Calculated properties

Al1 Sn1 Ti4 W2 in R-3m by vdW-DF-C09 → volume per atom 16.3 A^3/atom
Cr2 Nb1 Si6 in C222, under biaxial strain of -1% in the (001) plane by DFT-PBE → volume per atom 12.8 A^3/atom
O6 Re1 W1 in P4/mmm by PET-OMAD-S (machine-learned potential) → volume per atom 13.5 A^3/atom
TaNiAl2 in I-4m2, -3% uniaxial strain along [001] by EAM (force field) (remark: doubtful: it relaxed to a cell whose proportions differ from the given one's by over 8%) → volume per atom 15.2 A^3/atom
ζ-Fe2N-type ditungsten carbide by DFT-PBE → volume per atom 12.7 A^3/atom
ε-iron monosilicide, -1.6% strain applied along the [111] axis by DFT-PBEsol → volume per atom 10.6 A^3/atom
ordered Ba0.5Sr0.5TiS3 in P-6m2 by SevenNet-l3i5 (machine-learned potential) → volume per atom 22.8 A^3/atom
2H-silicon carbide in P6_3mc by DFT-PBEsol → volume per atom 10.5 A^3/atom; vs experiment: volume = 10.34 Å³/atom (diffraction)
Co3 Ni1 Si8 in C2/m by DFT (r2SCAN) → volume per atom 12.6 A^3/atom
V2O2Te in I41md by DFT-PBEsol → volume per atom 15.2 A^3/atom
perovskite cesium calcium fluoride, under biaxial strain of +1% in the (001) plane by PET-OMAD-S+D3(BJ) (machine-learned potential) → volume per atom 17.9 A^3/atom
InAl2Sb3 in Imm2 by DFT-PBE → volume per atom 32.3 A^3/atom